Simulation summary

[DFT-r2SCAN] cubic Ba2ZrCrO6 [Fm-3m], substitutional Mo on the Cr site (Mo_Cr), 1-in-4 replacement (remark: doubtful): substitutional energy = -2.2 eV
[HISS] rhombohedral Mn2TiCrTe6 [R3]: density of states within about 0.4 eV of the Fermi energy = 0.374 states/eV per atom, electron spin polarization in an energy window around EF = 21.51 %, largest atomic spin magnetic moment = 4.617 μ_B
[DFT-PBEsol] CaNbBi2O8 [Cmmm], (010) surface, 3.6 Å film: E_surf = 1.1 J m-2
[OFR2] hexagonal Cs2Mo3As3 [P-6m2]: density of states within about 0.4 eV of the Fermi energy = 0.559 states/eV per atom
[PET-MAD-S 1.6 (machine-learned potential)] AuCu [Pmma], neutral Au vacancy, 32-atom cell, Cu-rich (remark: doubtful: it relaxed to a cell whose proportions differ from the given one's by over 8%): formation energy E_f = 1.1 eV
[r2SCAN+SOC] hexagonal CaIrSn [P-62m], (10-10) surface plane, 12.4 Å thick film (remark: doubtful): density of states within about 0.2 eV of the Fermi energy = 0.454 states/eV per atom
[DFT (LDA)] tetragonal Ba8Bi5Se [I-4], neutral Ba self-interstitial (Ba_i), 28-atom simulation cell: density of states within about 0.4 eV of the Fermi energy = 0.077 states/eV per atom
[r2SCAN+D3(BJ)] NbW3S6Se2 [Amm2]: density of states within about 0.4 eV of the Fermi energy = 0.209 states/eV per atom
[rVV10] TaNbMo2S8 [Pmm2], neutral Ta-on-Mo antisite (site 2 of 2), 24-atom cell: density of states within about 0.4 eV of the Fermi energy = 0.511 states/eV per atom
[DFT-r2SCAN] monoclinic ordered In0.6Ga0.4P [C2], (100) surface plane, 18.0 Å thick film: average nearest-neighbor distance ⟨dNN⟩ = 2.422 Å, film thickness (nucleus to nucleus) = 18.24 Å, separation of the closest pair of atoms = 2.237 Å
[DFT-r2SCAN] tetragonal YbPb [P4/mmm], (101) surface plane, 11.0 Å thick film (remark: doubtful): density of states within about 0.2 eV of the Fermi energy = 2.706 states/eV per atom
[DFT-r2SCAN] PdGeBi [C2/m], (100) surface, 13.1 Å film: average nearest-neighbor distance ⟨dNN⟩ = 2.614 Å, film thickness (nucleus to nucleus) = 10.69 Å, separation of the closest pair of atoms = 2.503 Å
[DFT-PBEsol] tetragonal CdHg2ZnTe4 [P-4m2], neutral Cd antisite on the Zn site (Cd_Zn), 32-atom cell, μi = μi(pure element): formation energy E_f = 0.0 eV
[TM] orthorhombic WRhPt3Ni [Cmcm], (110) surface plane, 8.1 Å thick film (remark: doubtful: it includes the strain energy of another functional's geometry): E_surf = 2.8 J m-2
[rev-vdW-DF2] orthorhombic Ta2Pd [Fmmm], (010) surface plane, 12.8 Å thick film: WF = 4.5 eV
[DFT-r2SCAN] UPO4Cl [Cmcm], (001) surface, 3.5 Å film: electron affinity χ = 4.9 eV
[DFT-r2SCAN] Mo3N2 [R-3c]: formation energy per atom = -0.3 eV per atom
[DFT-r2SCAN] monoclinic In5Sn2Bi5 [C2/m], substitutional Ge on the Bi site (Ge_Bi) (12-fold site), 1-in-15 replacement: density of states within about 0.4 eV of the Fermi energy = 0.495 states/eV per atom
[DFT-r2SCAN] Ru8PbB9 [R3m], far pair: lattice parameter a = 8.904 Å, c lattice constant = 16.90 Å, shortest Pb–Pb distance = 5.141 Å
[DFT-HSE06] CrB-type NiB, substitutional P on the B site (P_B), 1-in-12 replacement: density of states within about 0.4 eV of the Fermi energy = 0.226 states/eV per atom
[DFT-PBEsol] monoclinic Pd8SbP2 [C2/m], (100) surface plane, 10.6 Å thick film (remark: doubtful: this method may have relaxed the cell to another structure than the given one): E_surf = 1.3 J m-2
[DFT-r2SCAN] Ge5Si7 [P-4m2], neutral Ge-on-Si antisite (site 2 of 4), 48-atom cell, Ge-rich: formation energy E_f = 0.0 eV
[DFT-PBEsol] monoclinic VTaO4 [P21/c] (remark: without LO-TO splitting): maximum zone-center phonon frequency (no LO-TO splitting) = 824 cm-1
[HSE12s] orthorhombic NiPS [Pca21], (110) surface plane, 7.7 Å thick film (remark: doubtful): theoretical electronic band gap = 0.4 eV
[HSE06+D3] monoclinic LiH4PCO3 [P21/c]: mean atomic volume = 10 Å^3/atom [observed: volume = 9.95 Å³/atom (85 K, diffraction)]
[SevenNet-l3i5 (machine-learned potential)] cubic TiNbVSn [F-43m]: formation energy per atom = -0.1 eV per atom
[DFT-HSE06] rhombohedral W3P2N [R32]: theoretical electronic band gap = 0.0 eV
[PBEsol+DMFT] tetragonal WTiO4 [I-4m2], substitutional F on the O site (F_O) (next to 2 Ti and 1 W), 12.5% F substitution: largest persistent d-electron local moment in the paramagnet = 0.035 μ_B, largest instantaneous d-electron local moment = 1.276 μ_B
[r2SCAN+SOC] tetragonal Ca2AlO4 [I4/mmm], substitutional Cd on the Al site (Cd_Al), 1-in-5 replacement: density of states within about 0.4 eV of the Fermi energy = 0.526 states/eV per atom
[PBEsol+DMFT] hexagonal Mn3Ru3ZnP4 [P-6m2], substitutional Se on the P site (Se_P) (9-fold site), 1-in-12 replacement: largest persistent d-electron local moment in the paramagnet = 2.468 μ_B, largest instantaneous d-electron local moment = 2.934 μ_B
[DFT (LDA)] hexagonal TiNi2 [P63/mmc], (10-10) surface plane, 12.2 Å thick film: density of states within about 0.2 eV of the Fermi energy = 1.391 states/eV per atom
[DFT-PBEsol] BaSO4 [Pnma], (100) surface, 4.4 Å film: theoretical electronic band gap = 5.2 eV